DFT results

Ti4MoPd3 (space group P4/mmm) by WC -> calculated band-gap energy 0.00 eV
WC-type VN by PET-OMAD-S (machine-learned potential) -> average volume per atom 8.3 Å³/atom [experiment: VN (Fm-3m): volume 8.77 Å³/atom (diffraction)]
Pd3Zn (space group Pm-3m), -1.5% biaxial strain in the (001) plane by DFT-r2SCAN -> ρ_calc 11.07 g/cm³, mean distance to the closest neighbouring atom 2.697 Å, minimum distance from Zn to its nearest neighbors 2.697 Å, d_max from Zn to its first coordination shell 2.752 Å, out-of-plane strain ε⊥ for the (001) orientation 2.475 %
Ta2ZrC3 (space group Immm) by DFT-r2SCAN -> ρ_calc 11.60 g/cm³, mean distance to the closest neighbouring atom 2.245 Å, lattice constant a 3.206 Å, length of lattice vector b 4.535 Å, c-axis length 9.628 Å, ⟨d⟩ from the Zr site to its 6 NNs 2.296 Å